Computed values

Y3LuB4 (space group Cm) was studied in r2SCAN, where its electronic density of states near the Fermi level (within about 0.4 eV) equals 0.592 states/eV per atom, its largest normal-mode wavenumber at the simulation cell's Brillouin-zone center equals 936.5 cm⁻¹ and its ΔH_mix relative to YB (Cmcm) and LuB (Cmcm) equals 4.074 meV/atom.
Within PET-OMAD-S (machine-learned potential), GaAlZnSe₄ (space group I4̄, no. 82) is found to have a second-order elastic constant C44 of 35.97 GPa, a largest normal-mode wavenumber at the simulation cell's Brillouin-zone center of 365.3 cm⁻¹, a ΔH_mix relative to ZnAl₂Se₄ (I4̄) and ZnGa₂Se₄ (I4̄) of 2.032 meV/atom, a ν (Hill average) of 0.238, an isotropic aggregate VP of 3.960 km s⁻¹ and a polycrystalline transverse sound velocity of 2.322 km s⁻¹.
Within BLYP, BeCu2GeSe4 (space group I-42m) is found to have a volume of 22 Å3/atom.
Within PBEsol, tetragonal HfO₂ (7.5 GPa) (remark: without LO-TO splitting) is found to have a highest Γ-point phonon frequency of 696 cm⁻¹. When HfO2 (P21/c) at ambient pressure is measured, the highest zone-centre phonon is 773 cm⁻¹ (Raman scattering).
GaScY (space group P4/nmm, no. 129) was studied in MACE-MPA-0 (machine-learned potential), where its GH equals 30.43 GPa, its modulus of elasticity (Hill average) equals 77.42 GPa, its second-order elastic constant C11 equals 83.38 GPa, its second-order elastic constant C12 equals 45.33 GPa, its second-order elastic constant C13 equals 42.49 GPa and its second-order elastic constant C33 equals 82.15 GPa.
Within PBE0-1/3, NiZrF6 (space group Fm-3m) (-1.5% biaxial strain in the (001) plane) is found to have a calculated band gap of 9.0 eV.
TaNbN (space group P4/nmm) was studied in PET-OMAD-S (machine-learned potential) (remark: without LO-TO splitting), where its highest Γ-point phonon frequency equals 584 cm⁻¹.
K₅H₄F (space group R3̄m, no. 166) (shear strain of +3.6% between the [0001] and [112̄0] directions) was studied in HSE06, where its lowest Γ-point phonon frequency excluding acoustic modes (imaginary reported as negative) equals 47.72 cm⁻¹.
Cd₃MgSeTe₂S (space group Pm, no. 6) was studied in BEEF-vdW, where its CBM effective mass equals 0.09 mₑ.
ZrSe₂ (space group R3̄m, no. 166) was studied in sX-LDA, where its calculated min. direct gap equals 1.596 eV. Experimentally, ZrSe2 (P-3m1) has a smallest direct gap of 1.61 eV.
Within PET-MAD-S 1.6 (machine-learned potential), ZnHgSe₂ (space group Cm, no. 8) (remark: without LO-TO splitting) is found to have a highest Γ-point phonon frequency of 212 cm⁻¹.
GeSiO₄ (space group Cmmm, no. 65) was studied in r2SCAN, where its calculated band gap equals 4.0 eV.
Within vdW-DF2, ZrSiC₂ (space group P6₃mc, no. 186) ((0001) biaxial strain, ε = -1.5%) is found to have a strain-induced change in total energy of 5.718 meV/atom and an average in-plane stress (tensile positive) of -4.381 GPa.
Ag₂SrBaGe₆ (space group Amm2, no. 38) was studied in r2SCAN+SOC, where its volume equals 22 Å3/atom.
PdPtAgS3 (space group C2/m) was studied in optB88-vdW, where its formation enthalpy equals -0.4 eV/atom.
Within AM05, Zn₃Ni₂Pd (space group P4/mmm, no. 123) is found to have a volume of 12 Å3/atom.